Simulation summary

Ta2O5 (Pmm2, No. 25) | MACE-MPA-0 (machine-learned potential) (remark: doubtful) | mean atomic volume 13 Å³/atom; vs experiment: Ta2O5 (Pmmm): volume = 12.73 Å³/atom (diffraction)
InGaPAs (P-4m2, No. 115) | DFT-LDA (remark: without LO-TO splitting) | highest Γ-point phonon frequency 349 cm^-1
In4GaAsSb4 (R-3m, No. 166) | GGA-PBEsol | formation energy from the elements 0.0 eV atom⁻¹
TiTaCu2 (Pmmm, No. 47) | GGA-PBEsol (remark: without LO-TO splitting) | highest Γ-point phonon frequency 270 cm^-1
BaSnHf2O6 (P4/mmm) | vdW-DF-cx (remark: doubtful) | hole effective mass (harmonic mean over directions) 1.438 m0
vacancy-ordered double perovskite Cs2TeI6 | GGA-PBEsol | mean atomic volume 43 Å³/atom
hexagonal Ti3Sn | GGA-PBEsol | a-axis length 5.843 Å | c lattice constant 4.704 Å | mass per unit volume 6.264 g/cm³ | mean distance to the closest neighbouring atom 2.883 Å; vs experiment: a = 5.93, c = 4.77 Å (DO19), density = 6 g/cm³
Pt4Ni2CuAgAl8 (Imm2, No. 44), +3% isotropic strain within the (001) plane | GGA-PBE (remark: doubtful) | E_strained − E_unstrained 9.566 meV atom⁻¹
BaSrPdO3 (Imm2), at 6 GPa | MACE-MPA-0 (machine-learned potential) | mean atomic volume 16 Å³/atom
Ta2NbN3 (P-6, No. 174), +2% isotropic strain within the (10-10) plane | DFT-LDA (remark: doubtful: the average over energy may be far from the value at the Fermi level itself, and can even change the other way) | density of electronic states g(E) within roughly 0.2 eV on either side of the Fermi level 0.119 states/eV per atom
LiFePO4 (I-4, No. 82), opposite spins on successive (001) layers | GGA-PBEsol | mean atomic volume 12 Å³/atom; vs experiment: LiFePO4 (Pnma): volume = 10.41 Å³/atom (diffraction)
ordered Cd0.5Zn0.5S (P3m1, No. 156), +1.5% [1-100] uniaxial strain, lateral dimensions fixed | WC | hole effective mass (harmonic mean over directions) 0.364 m0
In2GaNAs2 (P3m1, No. 156) | GGA-PBEsol | mass per unit volume 5.871 g/cm³ | mean distance to the closest neighbouring atom 2.319 Å | a-axis length 3.925 Å | c lattice constant 9.819 Å | mean N-site bond distance (CN = 4) 2.287 Å
Fe2CoPtNi4 (Pmmm, No. 47) | EAM (force field) | bulk modulus K 173 GPa
NaBiSe2 (R-3m, No. 166) | r2SCAN meta-GGA | melting temperature 1140 K
rhombohedral perovskite BiAlO3, (0001) in-plane biaxial strain of -3%, no out-of-plane cell relaxation | CHGNet 0.3.0+D3(BJ) (machine-learned potential) | E_strained − E_unstrained 23.13 meV atom⁻¹ | half-trace of the in-plane stress tensor (compression negative) -13.53 GPa
InBPSb (Pmm2) | GGA-PBEsol | formation energy from the elements 0.2 eV atom⁻¹
ordered Hg0.2Zn0.8S (R3m, No. 160), +1.2% [0001]/[11-20] shear strain | PET-MAD-S 1.6 (machine-learned potential) | E_strained − E_unstrained 0.212 meV atom⁻¹ | shear stress σs 0.278 GPa
AlB2N3 (P6_3/mmc, No. 194), under an applied pressure of 1.5 GPa | PBEsol+D3(BJ) | calculated direct gap Eg,dir 2.135 eV
Li2SbAsO6 (R-3), R-3 order with 100% unlike pairs | optB88-vdW | CBM effective mass 0.48 m0
B2 AlCo | GGA-PBEsol | density of electronic states g(E) within roughly 0.2 eV on either side of the Fermi level 0.406 states/eV per atom | polycrystalline shear modulus in the Voigt-Reuss-Hill approximation 118.9 GPa | VRH Young's modulus 296.3 GPa | elastic modulus C12 139.7 GPa | elastic modulus C44 152.4 GPa | VRH Poisson's ratio 0.246; vs experiment: Young's modulus = 294 GPa (B2)
Fe2Co2Pd (R3m, No. 160) | r2SCAN meta-GGA | calculated band gap 0.0 eV
TiSn2PtSe8 (C2/m, No. 12) | WC | formation energy from the elements -0.5 eV atom⁻¹
CaCO3 (Pnma, No. 62) | r2SCAN meta-GGA | a-axis length 6.602 Å | cell length b 8.517 Å | c lattice constant 4.442 Å | mass per unit volume 2.662 g/cm³ | mean distance to the closest neighbouring atom 1.504 Å | minimum distance from C to its nearest neighbors 1.283 Å; vs experiment: a = 5.74, b = 4.961, c = 7.967 Å (diffraction, on the paper's own axes), density = 2930 kg/m³ (orthorhombic, 298 K)
PbSe (Fm-3m, No. 225), under an applied pressure of 4 GPa | GGA-PBEsol | mean atomic volume 27 Å³/atom; vs experiment: PbSe (Fm-3m) at ambient pressure: volume = 28.45 Å³/atom (120 K, diffraction)
KFeCl3 (Pnma, No. 62), +1.5% isotropic strain within the (010) plane | DFT-LDA | maximum spin magnetic moment on a single atom 3.456 μ_B; vs experiment: unstrained KFeCl3 (Pnma): ordered moment = 4.1 μB (for Fe, 4.2 K, neutron powder diffraction)
Co3NiSi4 (R3, No. 146) | GGA-PBE | density of electronic states g(E) within roughly 0.2 eV on either side of the Fermi level 0.391 states/eV per atom
Ni2CrGa3O8 (P1, No. 1) | PBE+U | mean atomic volume 11 Å³/atom
Mg2Cd2Se3Te (P3m1, No. 156), +2.4% isotropic strain within the (0001) plane | GGA-PBE | mean atomic volume 31 Å³/atom
ordered Ge0.25Si0.75 (R3m, No. 160), (0001) in-plane biaxial strain of +2%, no out-of-plane cell relaxation | HSE03 | calculated band gap 0.9 eV
Ni2In-type CaH2 (P6_3/mmc, No. 194) | GGA-PBEsol | mean atomic volume 11 Å³/atom; vs experiment: CaH2 (Pnma): volume = 11.98 Å³/atom (diffraction)
InGa3AlP5 (R3m) | r2SCAN+rVV10 | calculated band gap 1.5 eV